DFT results

- BiAgSbI (#160): r2SCAN+D4 (remark: without LO-TO splitting) highest Γ-point phonon frequency 158 1/cm
- dhcp aluminium: CHGNet 0.3.0 (machine-learned potential) (remark: without LO-TO splitting) highest Γ-point phonon frequency 201 1/cm
- GaInS2 (#123): PBE (remark: without LO-TO splitting) highest Γ-point phonon frequency 231 1/cm
- GaInN2 (#156), at 9 gigapascals: GFN1-xTB (tight binding) (remark: without LO-TO splitting) highest Γ-point phonon frequency 530 1/cm
- wurtzite aluminium nitride: PBEsol+D3(BJ) (remark: without LO-TO splitting) highest Γ-point phonon frequency 730 1/cm; vs experiment: AlN (F-43m): highest zone-centre phonon = 646 cm⁻¹ (film, infrared spectroscopic ellipsometry)
- Cu2CdO3 (#156): PET-OMat-S (machine-learned potential) (remark: without LO-TO splitting) highest Γ-point phonon frequency 473 1/cm
- Ni9Pt2Co (#65): PET-OMat-S (machine-learned potential) (remark: without LO-TO splitting) highest Γ-point phonon frequency 265 1/cm
- Li4AsH (#88): PBEsol (remark: without LO-TO splitting) highest Γ-point phonon frequency 937 1/cm
- SnWO5 (I4mm): MACE-MPA-0 (machine-learned potential) (remark: without LO-TO splitting) highest Γ-point phonon frequency 929 1/cm
- cinnabar mercuric telluride: r2SCAN (remark: without LO-TO splitting) highest Γ-point phonon frequency 178 1/cm; vs experiment: HgTe (zinc blende, F-43m): highest zone-centre phonon = 116 cm⁻¹ (film, 1.5 K, resonant Raman scattering)
- β-gallium(II) selenide: LDA (remark: without LO-TO splitting) highest Γ-point phonon frequency 316 1/cm; vs experiment: highest zone-centre phonon = 306.4 cm⁻¹ (hexagonal layered (beta), single crystal, Raman scattering)
- strontium metagermanate (#155), at 10 gigapascals: MACE-MPA-0 (machine-learned potential) (remark: without LO-TO splitting) highest Γ-point phonon frequency 764 1/cm